| Formula | Symmetry | Case | measured | Functional | Result |
|---|---|---|---|---|---|
| Na₂Hf₂O₅ | No. 12 | +1.5% [100] uniaxial strain, lateral dimensions fixed | - | HSE | theoretical band gap 5.05 eV |
| Sr₂LuPO₆ | No. 225 | R3̄ before relaxation | - | TPSS | theoretical smallest direct gap 5.082 eV |
| alpha-SnS | - | biaxially strained by +1.5% in the (001) plane | - | DFT-LDA | energy relative to the unstrained cell 1.866 meV/atom; mean in-plane stress, positive in tension 0.847 GPa |
| SrIrCuZn | No. 160 | -1.5% uniaxial strain parallel to [11̄00] | - | PBEsol+SOC | density of states within about 0.2 eV of the Fermi level 0.445 states/eV per atom; mean Fermi velocity 4.448 10⁵ m/s |
| PbSb2O6-type SrSb₂O₆ | No. 162 | - | volume = 14.35 Å³/atom (294 K, diffraction) | PET-OMat-S+D3(BJ) (machine-learned potential) | volume 14.7 Å³ per atom |
| Fe₅Sn | No. 65 | - | - | PET-OMat-S (machine-learned potential) | lowest optical phonon at the zone centre (negative if imaginary) 93.63 cm⁻¹ |
| Zn₃InAlS₆ | No. 146 | - | - | GGA-PBEsol | energy of formation -0.81 eV per atom |
| MgCdZn2O4 | I-42m | - | - | HSE | theoretical band gap 2.46 eV |
| SrCa₂NP | No. 123 | - | - | PET-MAD-S 1.6+D3(BJ) (machine-learned potential) | volume 22.0 Å³ per atom |
| MoCdInF₆ | No. 149 | - | - | MS-PBEl | net moment 0.33 μB per atom |
| LuAu₄ | No. 139 | keeping the LaAu₄ lattice | - | optB86b-vdW | density of states within about 0.2 eV of the Fermi level 0.416 states/eV per atom |
| beta-NaFeO2-type MgSiN₂ | - | biaxially strained by +0.8% in the (001) plane | unstrained MgSiN2 (Pna21): static permittivity = 10 (powder) | GGA-PBEsol | static permittivity 9.0 |